AgPd in No. 156, -2.4% (11-20) biaxial strain; PET-OMat-S (machine-learned potential); strain energy per atom 9.950 meV per atom; mean in-plane normal stress in the tension-positive convention -3.749 GPa
BiBrInP, two-dimensional (2D) nanosheet, ε_biax = +1% in plane; LDA; workfunction 5.08 eV
CsCl-type CdSr; PBE; lattice constant a 4.065 angstrom; ρ_calc 4.944 g cm⁻³; nearest-neighbor distance averaged over all atoms 3.521 angstrom [experimental value: a = 4.011 Å (CsCl type)]
ScYN2 in P4/mmm; PBE; B_0 174 GPa
Ag2PdSn in Pm; SevenNet-0 (machine-learned potential); average volume per atom 18.4 A^3/atom
GaSi in No. 119; PBEsol (remark: doubtful); lattice constant a 4.958 angstrom; nearest-neighbor distance averaged over all atoms 2.569 angstrom
PZT 50/50 (Pb2ZrTiO6) in No. 44; r2SCAN; average volume per atom 13.5 A^3/atom
Cs2Pt3S2Se2 in Fmm2, +1.5% uniaxial strain along [100]; HSE06@PBE; calculated minimum direct energy gap 2.509 eV
Cd3MnTe4 in No. 25, +4.5% (001) biaxial strain; r2SCAN; total magnetic moment per atom 0.00 μ_B/atom
Al6Ni3Rh2Ru in No. 25; AM05; average DOS within approximately ±0.4 eV of the Fermi level 0.420 states/eV per atom
CoIrMnSi in No. 216; MACE-MPA-0 (machine-learned potential) (remark: without LO-TO splitting); highest optical phonon frequency at Γ 291 cm-1
NbWV2O8 in Cmm2, -2.4% biaxial strain in the (100) plane; PBEsol; lattice constant a 6.696 angstrom; cell parameter along the b axis 6.529 angstrom; c 5.580 angstrom; ρ_calc 6.897 g cm⁻³; nearest-neighbor distance averaged over all atoms 1.914 angstrom; shortest V–X distance (X in the first shell) 1.836 angstrom
GeSi2 in P-3m1, -2.4% uniaxial strain along [1-100]; PET-MAD-S 1.6 (machine-learned potential); strain energy per atom 4.994 meV per atom; σ (uniaxial, tension positive) -3.211 GPa
hexagonal K3Bi in P63/mmc; CHGNet 0.3.0+D3(BJ) (machine-learned potential) (remark: without LO-TO splitting); highest optical phonon frequency at Γ 122 cm-1
ZrPtS4 in P2/m, -1.5% uniaxial strain along [010]; PBE+D3(BJ); average electron effective mass 0.44 m0
Mn2CrAs2O9 in Iba2; r2SCAN; highest spin magnetic moment among all atomic sites 4.520 μB
diphosphorus triselenide (P2Se3), two-dimensional (2D) nanosheet, uniaxially strained in-plane by +2%, normal to a shortest lattice vector, remaining dimensions unchanged; r2SCAN; ionization potential 5.67 eV
sodium germanide (NaGe) in No. 227; PW91; mean Fermi speed 6.279 10⁵ m/s
ScAlO3 in C2/m, -0.75% biaxial strain in the (001) plane; LDA; lattice constant a 10.77 angstrom; cell parameter along the b axis 2.941 angstrom; c 6.511 angstrom; ρ_calc 3.985 g cm⁻³; nearest-neighbor distance averaged over all atoms 1.892 angstrom; shortest O–X distance (X in the first shell) 1.780 angstrom [experimental value: unstrained ScAlO3 (perovskite, Pnma): density 4.28 g/cm³]
4H-zinc(II) sulfide; HSE06@PBE; calculated band-gap energy 3.45 eV [experimental value: band gap 3.85 eV (4H)]
CrFe2Si in No. 225; SevenNet-0 (machine-learned potential); average volume per atom 10.8 A^3/atom
HfSi2N4 in Cc; r2SCAN; average electron effective mass 0.52 m0
Hf2NbTaSi4 in Pmmm, at 12 GPa; PBE; calculated band-gap energy 0.00 eV
PSe3Sr in No. 14, -1.5% (001) biaxial strain; PBE; average volume per atom 27.4 A^3/atom [experimental value: unstrained PSe3Sr (P21/c): volume 26.68 Å³/atom (diffraction)]
CrF5Mg in No. 15; PBE+U; lattice constant a 8.511 angstrom; cell parameter along the b axis 6.219 angstrom; c 7.419 angstrom; ∠(a, c) of the conventional cell 116.0 degrees
Sr3Ru2S7 in C2/m; PBEsol; formation energy per atom -1.09 eV atom⁻¹
InBN2 in R3m, at 4 GPa; PET-OMat-S (machine-learned potential) (remark: without LO-TO splitting); highest optical phonon frequency at Γ 1156 cm-1
cubic boron arsenide in No. 216, under an applied pressure of 4 GPa; PBEsol0; calculated minimum direct energy gap 4.864 eV [experimental value: BAs (F-43m) at ambient pressure: smallest direct gap 4.12 eV (298 K, ellipsometry)]
Ge2PdPt in No. 26; SevenNet-l3i5 (machine-learned potential) (remark: without LO-TO splitting); highest optical phonon frequency at Γ 211 cm-1
Fe3Y in No. 166, -1.6% (0001) biaxial strain; PBE; average DOS within approximately ±0.4 eV of the Fermi level 1.021 states/eV per atom; degree of spin polarisation around E_F -15.86 %; highest spin magnetic moment among all atomic sites 2.193 μB; strain energy per atom 4.934 meV per atom; mean in-plane normal stress in the tension-positive convention -3.230 GPa [experimental value: unstrained Fe3Y (R-3m): ordered moment 1.77 μB (polycrystal, for Fe, 2 K, mean over Fe sites)]
face-centered cubic cesium; PBE+D3(BJ); elastic stiffness coefficient c44 1.58 GPa
ruthenium(III) bromide (RuBr3) in No. 193, +1.2% (0001) biaxial strain; PBE+D3(BJ); calculated band-gap energy 0.00 eV